Crystal, Symmetry, Case, experimental value, Method, Remark, Result
Cr2MoC, Cmcm, -, -, SG4, -, density of states within about 0.2 eV of the Fermi energy 0.718 states/eV per atom
V2ZnSe4, C2/m, +1% isotropic strain within the (001) plane, -, r2SCAN meta-GGA, -, average volume per atom 18.8 Å³/atom
ordered Zr0.5Ti0.5Si2, P-1, shear strain of +3% between the [100] and [010] directions, -, DFT (PBEsol), -, density of states within about 0.4 eV of the Fermi energy 0.299 states/eV per atom; total energy per atom referenced to zero strain 3.923 meV per atom; shear stress 2.740 GPa
Al2GaCo, Cmcm, -, -, r2SCAN meta-GGA, -, longest Al–neighbour distance in the first coordination sphere 2.421 Å
InCs2Cl5, P4/mmm, -1% [100] uniaxial strain, -, MN12-SX, -, calculated electronic band gap 3.80 eV
CdZn4S2Se3, Imm2, -, -, PET-OMat-S (machine-learned potential), -, frequency of the lowest Γ-point optical mode (negative values denote imaginary frequencies) 45.04 cm^-1
SnMnLi2Se4, I-4, "+3% (110) biaxial strain, out-of-plane dimension fixed", -, r2SCAN meta-GGA, doubtful, hole effective mass (harmonic mean over directions) 0.934 mₑ
IrMnHfGe, F-43m, -, -, vdW-DF3-opt1, without LO-TO splitting, top zone-centre optical mode 225 cm^-1
Ga2Al3As4Sb, Imm2, -, -, PET-OMat-S (machine-learned potential), -, frequency of the lowest Γ-point optical mode (negative values denote imaginary frequencies) 51.47 cm^-1
Ca2OsBiO6, R-3, -3% biaxial strain in the (0001) plane, -, HSE06 hybrid DFT, -, maximum local spin moment 2.246 μ_B; 50th-percentile optical transition energy 6.900 eV; total energy per atom referenced to zero strain 24.28 meV per atom; average in-plane stress (tensile positive) -9.307 GPa
ZrTiTe4, P2/m, -1.2% biaxial strain in the (100) plane, "ZrTiTe4 (P2/m): c = 6.55 Å (X-ray diffraction, on the paper's own axes)", r2SCAN+D3(BJ), -, unit-cell parameter a 6.644 Å; lattice parameter b 3.840 Å; unit-cell parameter c 6.657 Å; density 6.349 g/cm3; nearest-neighbor distance averaged over all atoms 2.798 Å; smallest first-neighbour distance of zirconium 2.861 Å
Na2CsSbSe4, I-42m, -, -, SCAN+rVV10, -, average volume per atom 32.9 Å³/atom